Simulation summary

crystal	symmetry	case	functional	theoretical direct band gap [eV]	measured
Zn3CdIn2P2N8	P1	-	r2SCAN+SOC	1.431	-
GaAl2N3	I4/mmm	-	ωB97X	10.13	GaAl2N3 (alloy, P63mc): band gap 4.87 eV (film, optical transmittance and reflectance)
SnGeSeTe	R3m	at 0.5 GPa	DD-r2SCANH	0.623	-
GeSSe	I212121	-	GGA-PBEsol	1.755	-